Simulation summary

r2SCAN meta-GGA run on Pb2ScOsO6 in C2/m finished: calculated density = 9.52 g/cc, E_compound − E_competing phases = 16 meV/atom, energy of cohesion = 5.37 eV/atom
r²SCAN+rVV10 run on MoPt3P5 in Pca2_1, no. 29 finished: formation energy per atom = -0.60 eV/atom
r²SCAN+rVV10 run on Sn2(PO4)Cl in P-1, no. 2 finished: mean Li half-cell voltage on discharge to 1.5 V = 2.52 V, capacity for lithium uptake on discharge to 1.5 V = 291 mAh/g, volume change on Li uptake down to 1.5 V = 23 %, theoretical Sn redox share of the capacity, assuming full reduction = 100 %
r²SCAN+U run on NiFeInO4 in Pc finished: volume per atom = 11.8 Å³/atom
a learned potential, on a structure that the potential relaxed and DFT didn't run on BaO in P-43m, no. 215 finished: equilibrium volume V0 from ML force field relaxation only (no DFT relaxation) = 29.82 Å³/atom, E_f (MLIP energy and geometry, not DFT-relaxed) = -2.543 eV/atom, ΔE_MLIP vs. competing phases (MLIP-relaxed, not DFT-relaxed) = 330 meV/atom [lab value: BaO (Fm-3m): formation enthalpy -554 kJ/mol, or -2.87 eV/atom (298 K)]
r2SCAN meta-GGA run on ScTeI7 in P-1, no. 2 finished: calculated density = 4.55 g/cc, E_compound − E_competing phases = 4 meV/atom, energy of cohesion = 2.40 eV/atom
r2SCAN meta-GGA run on Sr5Ru3 in P-3, no. 147 finished: calculated density = 3.47 g/cc, energy of cohesion = 3.38 eV/atom, electronic density of states at the Fermi level N(EF) = 0.83 per eV per atom
r2SCAN meta-GGA run on MgCrAs in P4/nmm, no. 129 finished: calculated density = 4.74 g/cc, E_compound − E_competing phases = 63 meV/atom, energy of cohesion = 3.16 eV/atom, electronic density of states at the Fermi level N(EF) = 0.01 per eV per atom
PBEsol with the coupling to phonons run on L12 Ni3Ge finished: Sommerfeld constant γ = 6.49 mJ/(mol K²)
r2SCAN meta-GGA run on Ag2Mg2SiO5 in Ama2 finished: volume per atom = 12.7 Å³/atom
r2SCAN meta-GGA run on La2CrO6 in P-1, no. 2 finished: volume per atom = 14.4 Å³/atom [lab value: La2CrO6 (C2/c): volume 14.26 Å³/atom (diffraction)]
r²SCAN+U+rVV10 run on CsMo2Br7 in I41/amd finished: magnetic moment = 0.00 μB per atom
r2SCAN meta-GGA run on PdAgGa2 in C2/m finished: volume per atom = 16.8 Å³/atom
r2SCAN meta-GGA run on GeNbO4 in P1, no. 1 finished: formation energy per atom = -2.27 eV/atom
r2SCAN meta-GGA run on Cu4Ti3O8 in P2/m, no. 10 finished: formation energy per atom = -2.14 eV/atom
r2SCAN meta-GGA run on InGa5N4 in P-4m2, no. 115 finished: magnetic moment = 0.00 μB per atom
r²SCAN+rVV10 run on Ag3As2 in P3, no. 143 finished: volume per atom = 19.2 Å³/atom
r²SCAN+U run on NiFe3O6 in P2_1, no. 4 finished: magnetic moment = 0.00 μB per atom
r2SCAN meta-GGA run on Na2Hg3Ge2 in R-3m, no. 166 finished: bulk modulus B0 = 19 GPa
r2SCAN meta-GGA run on HfAuGa in Pnma, no. 62 finished: formation energy per atom = -0.56 eV/atom
RPBE run on HfMnB4 in Pbam, compare: mixture finished: V_RPBE = 8.91 Å³/atom, E_form (GGA-RPBE) = -0.662 eV/atom, largest atomic magnetic moment calculated with the RPBE functional = 0.73 Bohr magnetons
HSE06 hybrid DFT run on MgAl2Se4 in Cmmm finished: theoretical electronic band gap = 2.07 eV
r²SCAN+U+rVV10 run on MoBr2F in C2/c, no. 15 finished: volume per atom = 24.0 Å³/atom
r²SCAN+U+rVV10 run on β-V2O5 in P21/m finished: calculated density = 3.87 g/cc, E_compound − E_competing phases = 9 meV/atom [lab value: V2O5 (rhombic, Pmmn): density 3.357 g/cm³ (291 K)]